Computed values

Calculations on InGaPAs in Pmn21 with MACE-MPA-0 (machine-learned potential) yield a volume of 25.1 Å³ per atom.
Calculations on tetragonal VCo4Ga3 in #123 with DFT-r2SCAN (remark: doubtful) yield a net magnetic moment of 0.39 μB per atom.
Calculations on hexagonal CdO in #194 with MS0 yield a volume of 13.3 Å³ per atom. In experiments on CdO (Fm-3m), the volume is 12.94 Å³/atom (diffraction).
With r²SCAN+D3(BJ), we obtain for C12H18Cd2Cl4N6Se2 in P-1 a volume of 12.2 Å³ per atom.
With PET-OMAD-S (machine-learned potential), we obtain for Ni6SiGe in I4/mmm a volume of 10.6 Å³ per atom.
With DFT-r2SCAN, we obtain for tetragonal Mn2C in #140 a spin polarisation near the Fermi level of 16.77 % and a largest spin moment on one atom of 2.736 μB.
With DFT-HSE06, we obtain for orthorhombic Mg3HgTeSe3 in #44 a density of 4.616 g/cm³, a mean distance to the nearest neighbour of 2.615 Å, a lattice constant a of 8.664 Å, a lattice constant b of 8.673 Å and a lattice constant c of 12.22 Å.
With SevenNet-l3i5 (machine-learned potential), we obtain for NaBaVF6 in P312 (+0.5% biaxial strain in the (0001) plane) an energy relative to the unstrained cell of 0.148 meV/atom and a mean in-plane stress, positive in tension of 0.279 GPa.
Calculations on orthorhombic Nb2WHfO8 in #65 with SevenNet-0 (machine-learned potential) (remark: doubtful: it relaxed to a cell whose proportions differ from the given one's by over 8%) yield a volume of 12.6 Å³ per atom.
Calculations on hexagonal Nb3Cr in #194 with DFT-PBEsol yield a calculated band gap of 0.00 eV.
With AM05, we obtain for Mg4CoSTe4 in I-4 a mean electron effective mass of 1.93 electron masses.
With DFT-PBEsol, we obtain for monoclinic TlSeO2F in #11 (remark: doubtful) a mean electron effective mass of 0.81 electron masses.
Calculations on tetragonal Fe5Ga2Si in #139 with TM (remark: doubtful: it includes the strain energy of another functional's geometry) yield a formation energy of -0.27 eV per atom.
With TM, we obtain for hexagonal Mg3RuPd2Si3 in #189 (remark: doubtful: it includes the strain energy of another functional's geometry) a formation energy of -0.50 eV per atom.
Calculations on triclinic C4H8N2O2Se in #2 ((010) biaxial strain, ε = +1%) with rVV10 yield an energy relative to the unstrained cell of 0.130 meV/atom and a mean in-plane stress, positive in tension of 0.250 GPa.
With DFT-HSE06, we obtain for chalcopyrite-type ZnSnSb2 (+2.4% axial strain along [110] at fixed cross-section) a calculated smallest direct gap of 0.311 eV. In experiments on unstrained ZnSnSb2 (I-42d), the band gap is 0.4 eV.